Calculated properties

| compound | space group | system | experiment | functional | volume per atom [A^3/atom] |
|---|---|---|---|---|---|
| wurtzite AlP | P63mc | - | - | PBEsol+D3(BJ) | 20 |
| Ga2PCl | #166 | - | - | DFT (PBE) | 21 |
| Sn3C2Ge | #119 | - | - | DFT (PBE) | 20 |
| Pb8SSe3Te4 | #12 | - | - | DFT (PBEsol) | 30 |
| In2Ga2Al3As7 | I-4m2 | - | - | DFT (PBE) | 26 |
| ZrTiN2 | #166 | - | - | r2SCAN meta-GGA | 11 |
| Cs2PbCdCl6 | P4/mmm | -0.5% biaxial strain in the (001) plane | - | PET-MAD-S 1.6+D3(BJ) (machine-learned potential) | 32 |
| In3BN4 | Pm | - | - | PET-OMat-S (machine-learned potential) | 13 |
| Ag5HgSbO6 | #163 | - | - | SevenNet-0 (machine-learned potential) | 15 |
| In4Ga3AlN8 | P-4 | - | - | DFT (PBEsol) | 13 |
| Al6NP3Sb2 | P3m1 | at 6 GPa | - | DFT (PBE) | 20 |
| Al2AsSb | #156 | - | - | MACE-MPA-0 (machine-learned potential) | 26 |
| Ca2ZrTiO6 | I4/m | - | - | DFT (PBEsol) | 12 |
| MgCuZn4O6 | P3m1 | at 2 GPa | - | CHGNet 0.3.0 (machine-learned potential) | 12 |
| cubic LaCoO3 | - | at 5 GPa | LaCoO3 (Pm-3m) at ambient pressure: volume 11.15 Å³/atom (diffraction) | DFT (PBEsol) | 11 |
| Mo6PbS8 | #148 | - | volume 18.63 Å³/atom (diffraction) | PET-OMat-S (machine-learned potential) | 19 |
| Pb2ZrNbO6 | #25 | - | - | MACE-MPA-0 (machine-learned potential) | 15 |
| TiSiC2 | P3m1 | +1.5% biaxial strain in the (0001) plane | - | DFT (PBEsol) | 12 |
| NiAg2 | #71 | - | - | MACE-MPA-0 (machine-learned potential) | 16 |
| Au2BrI | #160 | - | - | DFT (PBE) | 33 |
| Ba4AlSn3 | #25 | - | - | PET-MAD-S 1.6 (machine-learned potential) | 39 |
| kesterite Cu2ZnSnSe4 | I-4 | -1.2% biaxial strain in the (001) plane | unstrained Cu2ZnSnSe4 (I-42m): volume 22.93 Å³/atom (diffraction) | PET-MAD-S 1.6 (machine-learned potential) | 23 |
| PdPtSeTe | #25 | - | - | SevenNet-0 (machine-learned potential) | 24 |
| Hf2ZrTiO8 | #8 | at 4 GPa | - | DFT (PBEsol) | 13 |